First-principles data

Compound & Symmetry & Case & Method & Remark & Result & measured \\
\hline
HgLiP & F-43m, #216 & - & PET-OMAD-S (machine-learned potential) & - & E$_{form}$ -0.3 eV/atom & - \\
AlSb & F-43m & +0.75% uniaxial strain along [111] & DFT (PBEsol) & - & calculated band gap E$_{g}$ 1.1 eV & unstrained AlSb (F-43m): band gap 1.6 eV \\
4H-silver & P6$_{3}$/mmc, #194 & - & DFT (r2SCAN) & - & c$_{13}$ 72.41 GPa; c$_{33}$ 166.7 GPa; c$_{44}$ 25.36 GPa; Hill-averaged Poisson ratio 0.368; polycrystalline P-wave velocity 3.717 km/s; polycrystalline transverse sound velocity 1.700 km/s & Ag (Fm-3m): Poisson's ratio 0.38 (298 K), longitudinal speed of sound 3.6 km/s (approximate), transverse speed of sound 1.61 km/s (isotropic) \\
rock-salt niobium carbide & - & at 5 GPa & DFT (PBEsol) & without LO-TO splitting & maximum zone-center phonon frequency (no LO-TO splitting) 558 cm-1 & NbC (Fm-3m) at ambient pressure: zone-centre TO phonon 17 THz (zone-centre optical mode, TO and LO not distinguished) \\
B$_{3}$N$_{2}$P & I-4m2, #119 & - & GFN1-xTB (tight binding) & - & bulk modulus 277 GPa & - \\
antifluorite magnesium silicide & - & - & DFT (PBEsol) & - & lattice parameter a 6.324 Å; crystallographic density D$_{x}$ 2.014 g/cm^3; mean NN distance 2.738 Å; distance from magnesium to the closest atom in its first coordination shell 2.738 Å; maximum distance from Mg to its first-shell neighbors 2.738 Å & a = 6.403 Å (cubic), density 1.94 g/cm³ (cubic, 298 K) \\
AlCuAg & P3m1, #156 & - & DFT (PBEsol) & - & volume 15 Å³ per atom & - \\
fluorite-type strontium fluoride & - & - & DFT (PBEsol) & - & hole effective mass (harmonic mean over directions) 2.115 m0; VRH shear modulus G 34.48 GPa; E$_{VRH}$ 89.56 GPa; c$_{11}$ 126.1 GPa; c$_{12}$ 48.23 GPa & shear modulus 34.6 GPa (fluorite, single crystal), Young's modulus 85 GPa (single crystal), C11 124 GPa (single crystal), C12 45 GPa (cubic, single crystal, 298 K) \\
Al$_{2}$SrGe$_{2}$ & P-3m1, #164 & - & DFT (PBE) & - & volume 24 Å³ per atom & - \\
zinc-blende BeSe & F-43m & at 8 GPa & HSE06+D3(BJ) & - & calculated band gap E$_{g}$ 3.3 eV & BeSe (F-43m) at ambient pressure: band gap 4.2 eV \\
fluorite-type Ga$_{2}$Au & - & - & DFT (PBE) & - & density of states within about 0.2 eV of the Fermi energy 0.327 states/eV per atom; average Fermi velocity 11.16 10⁵ m/s; VRH shear modulus G 16.78 GPa; E$_{VRH}$ 46.67 GPa; c$_{11}$ 85.27 GPa; c$_{12}$ 64.07 GPa & - \\
B2 LaMg & Pm-3m, #221 & +2% uniaxial strain along [001] & DFT-LDA & - & density of states within about 0.2 eV of the Fermi energy 0.951 states/eV per atom; average Fermi velocity 3.949 10⁵ m/s; elastic strain energy 0.766 meV per atom; uniaxial tensile stress (negative in compression) 0.456 GPa & - \\
3R-CaSi2 & R-3m & -1.2% uniaxial strain along [1-100] & DFT-LDA & - & calculated band gap E$_{g}$ 0.0 eV & unstrained CaSi2 (3-layer polytype, R-3m): band gap 0 eV (metallic, no gap) \\
lithium fluoride (LiF) & - & +1% biaxial strain in the (111) plane, other dimensions held & PET-OMat-S (machine-learned potential) & - & elastic strain energy 0.767 meV per atom; mean in-plane stress σ$_{∥}$ (positive = tensile) 1.483 GPa & - \\
wurtzite boron phosphide & - & - & DFT (PBEsol) & - & c$_{33}$ 465.5 GPa; c$_{44}$ 133.9 GPa; Hill-averaged Poisson ratio 0.134; empirically predicted hardness H$_{V}$ 24.79 GPa; polycrystalline P-wave velocity 11.37 km/s; polycrystalline transverse sound velocity 7.391 km/s & BP (F-43m): Poisson's ratio 0.19; BP (cubic, F-43m): Knoop hardness 3200 kgf/mm² (298 K) \\
rock-salt strontium oxide & Fm-3m, #225 & at 6 GPa & GW (G0W0 from PBE) & - & calculated band gap E$_{g}$ 4.9 eV & SrO (Fm-3m) at ambient pressure: band gap 5.8 eV \\
Ca4Te3S & Pm-3m & - & PET-OMAD-S (machine-learned potential) & - & ΔH$_{mix}$ relative to CaS (Fm-3m) and CaTe (Fm-3m) 76.25 meV per atom & - \\
Ti & P6/mmm & -0.5% uniaxial strain along [1-100] & DFT (r2SCAN) & - & volume 17 Å³ per atom & unstrained Ti (P63/mmc): volume 17.64 Å³/atom (diffraction) \\
CuCaSe$_{2}$ & P4/mmm, #123 & - & DFT (r2SCAN) & without LO-TO splitting & maximum zone-center phonon frequency (no LO-TO splitting) 236 cm-1 & - \\
WC-type molybdenum mononitride & P-6m2, #187 & - & WC & - & E$_{form}$ -0.5 eV/atom & MoN (phase not stated): formation enthalpy -70 kJ/mol \\
Pd$_{3}$Mo & I4/mmm, #139 & - & DFT (PBEsol) & without LO-TO splitting & maximum zone-center phonon frequency (no LO-TO splitting) 226 cm-1 & - \\
RbYS2 & R-3m & - & PBEsol on HSE06 bands + spin-orbit coupling & - & directionally averaged electron mobility at 300 K 35.25 cm²/Vs; in-plane (basal) electron mobility at 300 K 38.60 cm²/Vs; μ$_{e}$ along c at 300 K 28.53 cm²/Vs & - \\
K2NiF4-type MgK$_{2}$F$_{4}$ & - & - & DFT (PBEsol) & - & E$_{form}$ -3.1 eV/atom & - \\
rock-salt ScN & Fm-3m & - & DFT (PBEsol) & - & crystallographic density D$_{x}$ 4.397 g/cm^3; mean NN distance 2.233 Å; lattice parameter a 4.466 Å; mean distance between the nitrogen site and the 6 closest atoms 2.233 Å & density 4.21 g/cm³ (B1), a = 4.501 Å (rock-salt, relaxed) \\
ordered Mg$_{0.5}$Zn$_{0.5}$Se & P-4m2, #115 & - & PET-OMAD-S (machine-learned potential) & - & VRH shear modulus G 19.15 GPa; E$_{VRH}$ 51.29 GPa; maximum zone-centre vibrational frequency of the computational cell 298.1 cm-1; ΔH$_{mix}$ relative to ZnSe (F-43m) and MgSe (F-43m) 15.00 meV per atom; Hill-averaged Poisson ratio 0.339; polycrystalline P-wave velocity 4.304 km/s & - \\
WSi3C4 & P3m1 & - & DFT (PBEsol) & - & bulk modulus 230 GPa & - \\
hexagonal magnesium diboride & - & - & PET-OMAD-S (machine-learned potential) & without LO-TO splitting & maximum zone-center phonon frequency (no LO-TO splitting) 748 cm-1 & - \\
gold diantimonide (AuSb$_{2}$) & Pa-3, #205 & at 2 GPa & DFT-LDA & - & volume 24 Å³ per atom & AuSb2 (Pa-3) at ambient pressure: volume 24.60 Å³/atom (diffraction) \\
SiTaC$_{2}$ & R-3m, #166 & - & DFT (r2SCAN) & - & electrical resistivity at 300 K 20 micro-ohm cm & - \\
Ti$_{3}$Sb & P6$_{3}$/mmc, #194 & - & rev-vdW-DF2 & - & density of states within about 0.2 eV of the Fermi energy 1.425 states/eV per atom & - \\
GaAlP2 & P-4m2 & +2.4% biaxial strain in the (110) plane & PET-OMAD-S (machine-learned potential) & - & elastic strain energy 8.327 meV per atom; mean in-plane stress σ$_{∥}$ (positive = tensile) 2.691 GPa & - \\
rhombohedral lanthanum aluminate & R-3c, #167 & - & PBE0@PBE & - & calculated minimum direct energy gap 6.687 eV & band gap 5.6 eV (perovskite) \\